Computed values

Calculations on Li₄NbCu₃O₈ [C2/m, #12] with revPBE (remark: doubtful) yield an energy of formation of -1.45 eV per atom. With DFT-PBEsol, we obtain for a 2D form of Fe₂SbPSe₆ a net moment of 0.17 μB per atom. With DFT-PBE, we obtain for SnBi₂Te₄ [I4̄m2, #119] a volume of 36.7 Å³ per atom. Calculations on Co₃RuSi₄ [R3, #146] with DFT-PBE yield a net moment of 0.12 μB per atom. Calculations on WCrCN [I4̄m2, #119] (at a pressure of 2 GPa) with DFT (LDA) yield a net moment of 0.38 μB per atom. With DFT (LDA), we obtain for MgGe₃O₄ [P4mm, #99] a volume of 14.0 Å³ per atom. Experiment gives unstrained BaTiO3 (tetragonal, P4mm) a smallest direct gap of 3.13 eV (single crystal, 298 K, from k^2 extrapolation, optical absorption edge). With GW (G0W0@LDA), we obtain for rhombohedral BaTiO3 [R3m] (+2.4% biaxial strain in the (0001) plane, other dimensions held) a calculated smallest direct gap of 5.000 eV. Experimentally, HgTe (F-43m) has a bulk modulus of 42.3 GPa. Calculations on cinnabar HgTe [P3121] with DFT-PBEsol yield a bulk modulus of 32 GPa. Calculations on ordered Ga₁.₅Al₀.₅O₃ [Cm, #8] (uniaxially strained by +0.75% along [001]) with SevenNet-0 (machine-learned potential) yield a volume of 10.6 Å³ per atom. Calculations on a 2D form of antimony(III) sulfide (-2% in-plane uniaxial strain perpendicular to the shortest lattice vector) with DFT-PBEsol yield an electron affinity of 4.29 eV. With DFT-PBEsol, we obtain for TaTiCN [P4/mmm, #123] (+3.6% [001]/[100] shear strain) a density of states within about 0.2 eV of the Fermi level of 0.347 states/eV per atom and a mean Fermi velocity of 7.886 10⁵ m/s. Calculations on ordered Ta₀.₅Nb₀.₅Sb [P1, #1] (ordered Imm2 structure) with PET-OMAD-S (machine-learned potential) yield a volume of 20.7 Å³ per atom. Calculations on LaAl₄ [I4/mmm, #139] with DFT-PBE yield a density of states within about 0.2 eV of the Fermi level of 0.496 states/eV per atom. Calculations on Si₅Ge₇ [Cm, #8] with PET-OMAD-S (machine-learned potential) yield a volume of 21.5 Å³ per atom. With MACE-MPA-0 (machine-learned potential), we obtain for a 2D form of cobalt dichloride (isotropic in-plane strain of +1.2%) a lowest optical phonon at the zone centre (negative if imaginary) of 141.9 cm⁻¹. Calculations on zinc-blende tin monocarbide with DFT-PBE yield a calculated smallest direct gap of 0.635 eV. Calculations on TeMoO6 [P21/m] with WC (remark: doubtful: it includes the strain energy of another functional's geometry) yield an energy of formation of -1.36 eV per atom. When unstrained ThO2 (Fm-3m) is measured, the volume is 14.57 Å³/atom (diffraction). Calculations on cubic thorium oxide (+2% (001) biaxial strain) with DFT-r2SCAN yield a volume of 15.1 Å³ per atom. With MACE-MPA-0 (machine-learned potential), we obtain for indium trifluoride [Pm3̄m, #221] (-2.4% (001) biaxial strain) an energy relative to the unstrained cell of 15.15 meV/atom and a mean in-plane stress, positive in tension of -5.792 GPa. Calculations on cubic ScPb2TaO6 [Fm-3m] with DFT (LDA) yield a volume of 13.0 Å³ per atom. Calculations on W4Se7Te [Pm] (-0.8% biaxial strain in the (001) plane) with r²SCAN+D3(BJ) yield an energy relative to the unstrained cell of 2.022 meV/atom and a mean in-plane stress, positive in tension of -1.874 GPa. Calculations on TaBGe2 [P3m1] with DFT-PBEsol yield a lowest optical phonon at the zone centre (negative if imaginary) of 115.2 cm⁻¹. Calculations on HfZrTaN₃ [P3m1, #156] with r²SCAN+SOC yield a volume of 11.4 Å³ per atom. With DFT-PBEsol, we obtain for zinc germanium dinitride [P3m1, #156] an energy relative to the P21/c structure of 119.8 meV/atom. With DFT-PBE, we obtain for RbPbI2Br [P4/mmm] (remark: doubtful: it includes the strain energy of another functional's geometry) an energy of formation of -1.15 eV per atom. With MACE-MPA-0 (machine-learned potential), we obtain for KLaHfO₄ [P4/nmm, #129] a bulk modulus of 78 GPa. With PET-OMat-S+D3(BJ) (machine-learned potential), we obtain for ordered InSe₀.₇₅S₀.₂₅ [P3m1, #156] (ordered, space group P3m1, 0% unlike pairs) a bulk modulus of 28 GPa. With DFT-PBEsol, we obtain for Ga₄Al₂Sb₂PN₃ [Pm, #6] (uniaxially strained by +1.6% along [001]) (remark: doubtful) an energy relative to the unstrained cell of 1.673 meV/atom. Calculations on MgZn₅Se₆ [P3m1, #156] with DFT (LDA) yield a hole mass (harmonic mean over directions) of 0.289 m_e. With DFT-PBEsol, we obtain for ordered Ta₀.₅Nb₀.₅SiC₂ [P3m1, #156] (ordered, space group P3m1, 20% unlike pairs) a density of 6.468 g/cm³, a mean distance to the nearest neighbour of 1.963 Å, a lattice constant a of 3.204 Å and a lattice constant c of 21.84 Å. With DFT-PBEsol, we obtain for Hf₂GeO₆ [Immm, #71] a calculated smallest direct gap of 0.962 eV. Calculations on SnSi5 [Imm2] with DFT-PBE (remark: without LO-TO splitting) yield a top optical phonon of 494 cm⁻¹.